{"compound": "(110)-oriented AgPd2Zr surface", "space_group": "P4/mmm", "system": "7.3 Å thick", "method": "v2-sregTM", "electronic density of states near the Fermi level (within about 0.2 eV) [states/eV per atom]": 0.417}
{"compound": "(010)-oriented ZnCd4Te5 surface", "space_group": "Cm", "system": "6.8 Å thick", "method": "HSE06", "average nearest-neighbour interatomic distance [Å]": 2.729, "separation of the film's two opposite outermost atomic planes [Å]": 5.002, "shortest interatomic distance [Å]": 2.599}
{"compound": "Ge4Si7C", "space_group": "R3", "system": "neutral Si vacancy (site 5 of 5), 24-atom cell, from the pure elements", "method": "r2SCAN+rVV10", "E_form [eV]": 1.86}
{"compound": "Nb2MnTi7Hf2N12", "space_group": "I4mm", "system": "intermediate defect pair", "method": "HSE06", "cell spin magnetic moment [μ_B]": 7.035, "largest single-site spin moment (m_max) [μ_B]": 4.075}
{"compound": "(10-10)-oriented Mg2Ba surface", "space_group": "P6_3/mmc", "system": "11.3 Å thick", "method": "PBEsol", "electronic density of states near the Fermi level (within about 0.2 eV) [states/eV per atom]": 0.971}
{"compound": "Re4YSi2", "space_group": "P4_2/mnm", "system": "Ge_Si, 1 in every 8 substituted", "method": "HSE06", "electronic density of states near the Fermi level (within about 0.4 eV) [states/eV per atom]": 0.341}
{"compound": "HfZrCS", "space_group": "P63mc", "method": "LDA", "electronic density of states near the Fermi level (within about 0.4 eV) [states/eV per atom]": 0.222}
{"compound": "Ni3P", "system": "film, in (001) orientation,, thickness t ≈ 10 Å", "method": "PBEsol", "electron work function [eV]": 4.24}
{"compound": "InNi3Y2Ge4", "space_group": "P-4m2", "method": "HSE12", "volume per atom [Å^3/atom]": 17.0}
{"compound": "Co3Ti2Ge", "space_group": "P6_3/mmc", "method": "HISS", "electronic density of states near the Fermi level (within about 0.4 eV) [states/eV per atom]": 0.539}
{"compound": "Sn2SiGe3", "space_group": "Pmm2", "system": "P_Ge (next to 2 Ge and 2 Si), 1 in every 12 substituted", "method": "MACE-MPA-0 (machine-learned potential)", "substitution energy E_sub [eV]": 0.14}
{"compound": "tetragonal SiS2", "space_group": "I-42d", "method": "r2SCAN", "volume per atom [Å^3/atom]": 22.3, "lab value": "volume 21.34 Å³/atom (diffraction)"}